Q: What does mBJ give for ordered Sn0.5Si0.5O2 (space group P2, No. 3) (+2% uniaxial strain along [010])?
A: The calculated electronic band gap is 4.35 eV.

Experiment gives unstrained Fe2Zr (MgCu2 type, Fd-3m) an ordered moment of 1.56 μB (for Fe).
Q: What does optB88-vdW give for C15 Fe2Zr (space group Fd-3m, No. 227) (-2.25% uniaxial strain along [110])?
A: The density of states within about 0.2 eV of the Fermi energy is 1.070 states/eV per atom, the spin polarization P close to the Fermi level is -17.75 % and the maximum atom-resolved spin moment is 1.623 μB.

In experiments on unstrained RbCl (NaCl type, Fm-3m), the band gap is 8.2 eV.
Task: estimate the HSE06@PBE result for RbCl (rubidium chloride) (space group Pm-3m, No. 221) (-1.2% biaxial strain in the (110) plane).
Answer: calculated minimum direct energy gap 6.566 eV

Task: estimate the CHGNet 0.3.0 (machine-learned potential) result for ordered Ga0.5Al1.5O3 (space group R3, No. 146) (+2.4% biaxial strain in the (0001) plane).
Answer: E_strained − E_unstrained 13.48 meV atom⁻¹ and average of the two in-plane principal stresses (tension taken as positive) 9.751 GPa

When Sb2SeTe2 (R-3m) is measured, the volume is 30.32 Å³/atom (302 K, diffraction).
Task: estimate the DFT (LDA) result for Sb2SeTe2 (space group C2/m, No. 12).
Answer: atomic volume 28.9 Å^3/atom

Q: What does vdW-DF give for ReSTe (space group P63mc, No. 186)?
A: The minimum optical phonon frequency ω_min at the Γ point (imaginary modes negative) is 13.65 cm⁻¹.

Task: estimate the SCAN result for TaTi2W4Al (space group P4/mmm).
Answer: density of states within about 0.2 eV of the Fermi energy 1.103 states/eV per atom

Task: estimate the MEAM (force field) result for Mg7Li (space group P-6m2) (-1.5% biaxial strain in the (0001) plane, other dimensions held).
Answer: E_strained − E_unstrained 2.641 meV atom⁻¹ and average of the two in-plane principal stresses (tension taken as positive) -1.290 GPa

Task: estimate the DFT-PBE result for Al2In6N7Sb (space group Cm, No. 8).
Answer: mass per unit volume 6.059 g/cm3, nearest-neighbor distance averaged over all atoms 2.111 angstrom, a-axis length 25.03 angstrom, b 3.477 angstrom, cell parameter along the c axis 6.252 angstrom and angle between the a and c axes of the conventional cell 104.1 °

Task: estimate the PBE+D3(BJ) result for Mn5SbO12 (space group C2/m, No. 12) (+1.2% biaxial strain in the (001) plane).
Answer: largest O–ligand distance in the first coordination shell 2.040 angstrom and ε_⊥ (normal to the (001) plane) -1.083 %

Experimentally, unstrained MnNi3 (cP4, Pm-3m) has a = 3.58 Å.
Q: What does DFT-PBEsol give for L12 MnNi3 (+0.5% biaxial strain in the (111) plane)?
A: The a-axis length is 3.513 angstrom, the mass per unit volume is 8.847 g/cm3, the nearest-neighbor distance averaged over all atoms is 2.478 angstrom, the shortest Ni nearest-neighbour distance is 2.478 angstrom, the largest Ni–ligand distance in the first coordination shell is 2.490 angstrom and the ε_⊥ (normal to the (111) plane) is -0.257 %.

Task: estimate the PBE+D3(BJ) result for ordered In0.25Ga0.75Te (space group P3m1, No. 156) (-2% biaxial strain in the (0001) plane).
Answer: E_strained − E_unstrained 6.652 meV atom⁻¹ and average of the two in-plane principal stresses (tension taken as positive) -1.723 GPa

When unstrained NbCrN (P4/nmm) is measured, a = 3.029, c = 7.36 Å (powder X-ray diffraction).
Q: What does DFT-PBE give for NbCrN (space group P4/nmm) (-1% biaxial strain in the (001) plane)?
A: The a-axis length is 2.994 angstrom, the cell parameter along the c axis is 7.409 angstrom, the mass per unit volume is 7.945 g/cm3, the nearest-neighbor distance averaged over all atoms is 2.072 angstrom, the shortest N nearest-neighbour distance is 2.040 angstrom and the largest N–ligand distance in the first coordination shell is 2.338 angstrom.

Q: What does DFT-PBEsol give for MoWTaN3 (space group P3m1, No. 156)?
A: The product of resistivity and electron mean free path along the c direction is 10.19 10⁻¹⁶ Ω m².

Q: What does DFT-PBEsol give for VNb3C2N2 (space group Cm, No. 8)?
A: The a-axis length is 7.526 angstrom, the b is 2.942 angstrom, the cell parameter along the c axis is 7.581 angstrom, the mass per unit volume is 7.590 g/cm3, the nearest-neighbor distance averaged over all atoms is 2.144 angstrom and the angle between the a and c axes of the conventional cell is 95.59 °.

Task: estimate the vdW-DF-C09 result for BiSbO4 (bismuth antimonate) (space group P-4m2, No. 115).
Answer: density of states within about 0.2 eV of the Fermi energy 0.286 states/eV per atom

In the lab, GaAs (P63mc) shows a = 3.989, c = 6.564 Å (powder). In the lab, GaAs (F-43m) shows a density of 5.32 g/cm³ (semi-insulating).
Task: estimate the DFT-PBE result for wurtzite GaAs (space group P63mc).
Answer: a-axis length 4.053 angstrom, cell parameter along the c axis 6.679 angstrom, mass per unit volume 5.055 g/cm3 and nearest-neighbor distance averaged over all atoms 2.487 angstrom

Measurements on unstrained AlSb (F-43m) find a highest zone-centre phonon of 319 cm⁻¹ (infrared reststrahlen reflectivity).
Task: estimate the DFT-PBE result for wurtzite aluminum antimonide (space group P63mc, No. 186) (-1.2% biaxial strain in the (0001) plane) (remark: without LO-TO splitting).
Answer: highest phonon wavenumber at q = 0 (without LO–TO splitting) 315 cm⁻¹

Q: What does DFT-PBE give for InScYN3 (space group I4mm, No. 107) (+3% biaxial strain in the (110) plane)?
A: The a-axis length is 3.361 angstrom, the cell parameter along the c axis is 14.59 angstrom, the mass per unit volume is 5.863 g/cm3, the nearest-neighbor distance averaged over all atoms is 2.265 angstrom, the shortest Sc nearest-neighbour distance is 2.197 angstrom and the largest Sc–ligand distance in the first coordination shell is 2.436 angstrom.

When Ga0.75Al0.25N (alloy, P63mc) is measured, the band gap is 3.95 eV (film, 106 nm, 300 K, spectroscopic ellipsometry).
Q: What does HSE06@PBE give for ordered Ga0.75Al0.25N (space group Pm, No. 6) (+2% biaxial strain in the (001) plane, other dimensions held)?
A: The calculated minimum direct energy gap is 3.328 eV.

Q: What does RPBE give for perovskite potassium nickel trifluoride?
A: The atomic volume is 14.1 Å^3/atom.

Task: estimate the PET-OMat-S (machine-learned potential) result for Cd3Li (space group Pm-3m, No. 221).
Answer: G_H 6.80 GPa, Hill Young's modulus E_H 19.18 GPa, stiffness matrix element C11 36.70 GPa, stiffness matrix element C12 35.02 GPa, stiffness matrix element C44 18.83 GPa and Poisson's ratio (Voigt–Reuss–Hill average) 0.410

Task: estimate the SevenNet-0 (machine-learned potential) result for NbHfO4 (space group P-4m2, No. 115) (at 10 GPa).
Answer: atomic volume 10.6 Å^3/atom

Task: estimate the DFT-PBE result for HfPd2 (space group I4/mmm) (+2.4% biaxial strain in the (001) plane).
Answer: minimum optical phonon frequency ω_min at the Γ point (imaginary modes negative) 117.8 cm⁻¹